[revPBE] Sn₃Ge₃P₇N in P6̄, hexagonal (remark: doubtful: it includes the strain energy of another functional's geometry): enthalpy of mixing ΔH_mix from the P6̄ end members Sn₃Ge₃N₈ and Sn₃Ge₃P₈ = -30.28 meV atom⁻¹
[PBEsol] TiZrSnS6, sheet: electron affinity χ = 5.63 eV
[PBE] MnP-type MoAs in Pnma, orthorhombic: lattice constant a = 6.043 angstrom, b = 3.380 angstrom, length of lattice vector c = 6.433 angstrom, crystal density = 8.639 g/cc, average nearest-neighbor distance ⟨dNN⟩ = 2.547 angstrom, minimum interatomic distance = 2.547 angstrom
[SevenNet-l3i5 (machine-learned potential)] Hf₃SnO₈ in Immm, orthorhombic, Bi_Hf center (site 1 of 2), site fraction 1/6: energy of substitution = 8.08 eV
[LDA] CdSnO₃ in C2/m, monoclinic: theoretical band-gap energy = 0.62 eV; vs lab value: CdSnO3 (Pnma): optical gap 3.0 eV (at an unstated temperature)
[r2SCAN] ordered Cd₀.₆Zn₀.₄Se₀.₂Te₀.₈ in F222, orthorhombic: volume = 31.2 A^3/atom
[PBEsol] FePdNi in Imm2: lattice constant a = 2.627 angstrom, b = 3.501 angstrom, length of lattice vector c = 7.978 angstrom, crystal density = 9.999 g/cc, average nearest-neighbor distance ⟨dNN⟩ = 2.527 angstrom, minimum interatomic distance = 2.495 angstrom
[PBEsol] LiAu₃, slab cut parallel to the (111) plane, ~9 Å thick: lattice constant a = 5.632 angstrom, average nearest-neighbor distance ⟨dNN⟩ = 2.796 angstrom, distance between the outermost atomic planes = 7.290 angstrom
[PBEsol] ordered W₀.₅Mo₀.₅S₁.₅Se₀.₅ in P3m1, trigonal, Bi_Se center (next to 3 W), 16.7% Bi-doped: theoretical largest spacing between adjacent energy levels near the Fermi level = 0.452 eV, theoretical HOMO-LUMO energy gap ΔEHL = 0.000 eV
[PBE+D3(BJ)] ordered Ga₀.₅Al₀.₅Sb in R3m, rhombohedral, neutral Ga_Sb center (next to 3 Al and 1 Ga), relative to the pure elements, supercell of 28 atoms (remark: doubtful: it includes the strain energy of another functional's geometry): formation enthalpy = 1.83 eV
[PBE] Si₆C₅Ge in R3, rhombohedral, neutral V_C center (site 3 of 3), relative to the pure elements, supercell of 24 atoms (remark: doubtful: it includes the strain energy of another functional's geometry): formation enthalpy = 3.01 eV
[PBEsol] Mg₃SSe₂ in Imm2, orthorhombic, In_Mg center (next to 1 S and 3 Se), site fraction 1/15: energy of substitution = 2.49 eV
[PBEsol] m-ZrO₂: theoretical largest spacing between adjacent energy levels near the Fermi level = 3.592 eV, theoretical HOMO-LUMO energy gap ΔEHL = 3.592 eV; vs lab value: band gap 5.5 eV
[PET-MAD-S 1.6 (machine-learned potential)] TaW₂MoSe₈ in Pmm2, orthorhombic, neutral V_W center (site 2 of 2), relative to the pure elements, supercell of 24 atoms (remark: doubtful: it includes the strain energy of another functional's geometry): formation enthalpy = 4.42 eV
[r2SCAN+rVV10] MoSeTe in P6̄m2, hexagonal, -0.75% biaxial strain in the (0001) plane: theoretical largest spacing between adjacent energy levels near the Fermi level = 0.641 eV, theoretical HOMO-LUMO energy gap ΔEHL = 0.641 eV
[r2SCAN+D3(BJ)] SnPt2Se6 in P-3m1, Sb substituting for Se (site 1 of 3), 1 in 24: energy of substitution = 0.32 eV
[PBEsol] PtCu₅ in C2/m, monoclinic, (100) surface plane, 10.5 Å slab: average DOS within approximately ±0.2 eV of the Fermi level = 0.383 states/eV per atom
[HSE06@PBE] ordered Hf₀.₅Zr₀.₅O₂ in Pc, monoclinic, (010) surface plane, 15.1 Å slab: theoretical band-gap energy = 5.31 eV
[PBEsol] SrAg₄Sb₂ in R3̄m, rhombohedral, (101̄0) surface plane, 5.4 Å slab: work function φ = 4.07 eV
[r2SCAN+rVV10] polar corundum GaFeO₃ (remark: not the ground state; doubtful: it includes the strain energy of another functional's geometry): E_f = -1.89 eV per atom
[LDA] NbW₂S₃Se₃ in Cm, monoclinic, two-dimensional (2D) nanosheet, 1L (remark: doubtful: it includes the strain energy of another functional's geometry): E_f = -0.85 eV per atom
[PBEsol] KNi2Se2 in I4/mmm: lattice constant a = 3.872 angstrom, length of lattice vector c = 12.76 angstrom; vs lab value: a = 3.893, c = 13.316 Å (ThCr2Si2-type tetragonal, 15 K, neutron powder diffraction)
[r2SCAN] 3C-SiC in F4̄3m, cubic: crystal density = 3.224 g/cc, average nearest-neighbor distance ⟨dNN⟩ = 1.886 angstrom, average bond length from C to its 4 closest atoms = 1.886 angstrom, average bond length from Si to its 4 closest atoms = 1.886 angstrom; vs lab value: density 3.217 g/cm³ (β, zincblende, x-ray)
[RPBE] MoFeAl in I4mm, tetragonal: average DOS within approximately ±0.2 eV of the Fermi level = 0.724 states/eV per atom, average Fermi velocity = 2.945 10⁵ m/s